| Compound | Symmetry | Case | experiment | Theory | Remark | Result |
|---|---|---|---|---|---|---|
| Ba2FeZnN (barium iron zinc nitride) | P4/mmm, no. 123 | - | - | SevenNet-l3i5 (machine-learned potential) | not the ground state | single-crystal elastic constant C44 17.12 GPa; Poisson's ratio (Hill) 0.273; longitudinal wave speed cL in a polycrystal 3.933 km/s; isotropic aggregate VS 2.199 km/s; elastic Debye temperature θD 248.4 K |
| LiVNO | Pmmn, no. 59 | - | - | r²SCAN | - | formation energy from the elements -1.87 eV/atom |
| Hf-Co-Cu-Au compound Hf6Co4Cu5Au | Amm2, no. 38 | under 8 GPa | - | HSE | - | DOS near EF (about ±0.4 eV) 0.399 states/eV per atom |
| GeHfO3 | R3m, no. 160 | - | - | r2SCAN0 | - | calculated electronic band gap 5.71 eV |
| Co2PtNi | P4/mmm | - | - | EAM (force field) | - | lowest zone-centre optic mode frequency (negative when imaginary) 150.5 cm⁻¹ |
| TlNiAlF6 (thallium nickel aluminum fluoride) | P312, no. 149 | (0001)-plane biaxial strain: +1.2% | - | MACE-MPA-0 (machine-learned potential) | - | atomic volume 16.4 Å3/atom |
| La-Ir-Cu-Ga compound La2Ir3CuGa4 | P-4m2, no. 115 | (110)-plane biaxial strain: -2% | - | PET-OMAD-S (machine-learned potential) | - | atomic volume 18.4 Å3/atom |
| Hf4ZrSe5Te5 | P3m1, no. 156 | - | - | HSE | - | DOS near EF (about ±0.4 eV) 0.141 states/eV per atom |
| Ga7N3As3Sb | Imm2, no. 44 | under uniaxial strain of +1% in the [100] direction | - | HSE | - | calculated electronic band gap 0.00 eV |
| WCr3P6Sb2 | Cm, no. 8 | - | - | HSE | doubtful: it includes the strain energy of another functional's geometry | formation energy from the elements 0.01 eV/atom |
| B-Ta2O5 | C2/c | +2.25% uniaxial strain along [100] | unstrained Ta2O5 (Pmmm): volume 12.73 Å³/atom (diffraction) | WC | - | atomic volume 11.9 Å3/atom |
| Ca-Ag-Cu-Ni compound Ca2Ag2CuNi7 | Pm, no. 6 | - | - | GGA-PBEsol | - | DOS near EF (about ±0.4 eV) 1.039 states/eV per atom |
| Ge2Bi2Te5 | P1 | P1 order with 44% unlike pairs | - | PET-OMat-S (machine-learned potential) | - | energy per atom referenced to the Cm atomic arrangement -1.874 meV per atom |
| ordered Cd0.4Zn0.6Se | I-4m2, no. 119 | - | - | GW (G₀W₀@HSE06) | - | calculated minimum direct energy gap 2.241 eV |
| RnF3 | P21/c | - | - | rVV10 | doubtful | harmonic mean of the directional hole effective masses 4.611 m₀ |
| Li2SrGeSe4 | I-42m, no. 121 | under 1.5 GPa | - | LDA | - | harmonic mean of the directional hole effective masses 0.528 m₀ |
| Cu2CdTiSe4 | Amm2 | - | - | r2SCANh | - | calculated electronic band gap 0.56 eV |
| Ti-Co-Cu-Al compound TiCo3CuAl | Amm2, no. 38 | - | - | PBEsol+SOC | - | maximum magnitude of the site-projected orbital moment 0.081 μ_B |
| C5H10N2Se2 | C2/c, no. 15 | - | - | rVV10 | - | electron effective mass 2.25 m₀ |
| Ta-Mn-Al compound TaMn4Al3 | P4/mmm, no. 123 | - | - | HSE | doubtful | formation energy from the elements -0.06 eV/atom |
| CsBaTeF | P4/nmm, no. 129 | - | - | AM05 | doubtful: it includes the strain energy of another functional's geometry | formation energy from the elements -2.06 eV/atom |
| Ni3Fe | I4/mmm | - | Ni3Fe (Cu3Au type, Pm-3m): saturation moment per atom 1.2 μB (0 K, ordered state) | optB86b-vdW | - | net magnetic moment μ 1.12 μB/atom |
| Y3Ga2SiGe | Cm, no. 8 | - | - | GGA-PBEsol | - | formation energy from the elements -0.79 eV/atom |
| Na2La2AsCl5 | I4/mmm, no. 139 | - | - | HSE06+D3(BJ) | - | calculated electronic band gap 0.53 eV |
| HfZr2S5Te | P1, no. 1 | ordered, space group P1, 56% unlike pairs | - | LDA | doubtful: it includes the strain energy of another functional's geometry | ΔE relative to the P1 ordered structure (67% unlike pairs) 0.324 meV per atom |
| Ti-Ag-Au compound Ti4Ag3Au5 | I4mm, no. 107 | ordered, space group I4mm, 30% unlike pairs | - | r²SCAN | - | DOS near EF (about ±0.4 eV) 0.403 states/eV per atom; energy per atom referenced to the Imm2 atomic arrangement 66.59 meV per atom |
| C6H14P4O4Te2 | P-1 | +2.4% biaxial strain in the (001) plane, other dimensions held | - | DD-r2SCANH | - | calculated minimum direct energy gap 1.928 eV |
| Rh-Au compound RhAu5 | C2/m, no. 12 | - | - | r²SCAN | - | atomic volume 16.9 Å3/atom |
| Zr2V2C3N | R-3m, no. 166 | - | - | PET-MAD-S 1.6 (machine-learned potential) | - | Hill-averaged shear modulus GH 173.8 GPa; Hill-averaged Young's modulus 419.1 GPa; single-crystal elastic constant C11 451.8 GPa; single-crystal elastic constant C12 135.9 GPa; single-crystal elastic constant C13 117.8 GPa; single-crystal elastic constant C33 491.1 GPa |
| Ag2Zn2AlGaTe6 | P1, no. 1 | - | - | r2SCAN+D4 | - | calculated electronic band gap 0.72 eV |
| Ni-Ir compound NiIr7 | I4/mmm, no. 139 | - | - | GGA-PBEsol | without LO-TO splitting | highest Γ-point phonon frequency 211 cm⁻¹ |
| ordered Ge0.8Si0.2C | R3m, no. 160 | - | - | r2SCAN+rVV10 | - | DOS near EF (about ±0.2 eV) 0.149 states/eV per atom |